First-principles data

formula, symmetry, system, theory, remark, result, lab value
InGaAl2N4, I-4, "(100) surface, 9.0 Å film", PBE0@PBE, -, ionization potential (IP) 6.0 eV, -
Fe3Co intermetallic, Pmma, -, DFT-PBE, -, density of electronic states g(E) within roughly 0.4 eV on either side of the Fermi level 0.625 states/eV per atom; spin polarization ratio near the Fermi energy -4.10 %; maximum spin magnetic moment on a single atom 2.698 μB, -
MgH2 (magnesium hydride), Imma, -, DFT-PBEsol, -, lattice parameter a 3.827 Å; b-axis lattice constant 6.197 Å; unit-cell edge length c 8.458 Å, -
NiCu2Al intermetallic, P3m1, -, MACE-MPA-0 (machine-learned potential), without LO-TO splitting, highest Γ-point phonon frequency 315 cm⁻¹, -
KLuF4 (potassium lutetium fluoride), R-3m, "neutral K antisite on the Lu site, 24-atom host supercell", DFT (LDA), -, net spin magnetisation per cell 1.997 μB; maximum spin magnetic moment on a single atom 0.222 μB, -
Ga1 Sb3 Se4 Te2, Cm, "freestanding sheet, 1 layer thick", PBE+D3(BJ), -, calculated E_gap 0.3 eV, -
Li2NbBiO6 (lithium niobium bismuth oxide), R3, "neutral Bi self-interstitial, pure-element reservoirs, 40-atom supercell", PET-OMat-S (machine-learned potential), -, formation energy -3.0 eV, -
B1 CaO, -, -, MACE-MPA-0 (machine-learned potential), -, volume per atom 14 Å3/atom, "volume = 13.97 Å³/atom (293 K, diffraction)"
Mn1 Ni1 P2 S6, C2, "freestanding sheet, 1 layer thick", rev-vdW-DF2, -, mean nearest-neighbour (NN) spacing 2.142 Å; geometric thickness (center to center of the outermost atoms) 3.170 Å; lattice parameter a 5.890 Å, -
As4 Ga6 N1 P1, Cm, -, PET-OMAD-S (machine-learned potential), -, volume per atom 20 Å3/atom, -
KScO2, R-3m, "(11-20) surface, 9.6 Å film", DFT (r2SCAN), -, ionization potential (IP) 4.0 eV, -
C2 Si1 Zr1, P63mc, "N dopant on a C site (3-fold site), 25% N-doped", DFT (r2SCAN), -, "lattice parameter a 3.289 Å; unit-cell edge length c 11.28 Å; doped-site bond distance d_avg, averaged over the 3 nearest neighbours 1.990 Å; volume change per atom -0.840 %", -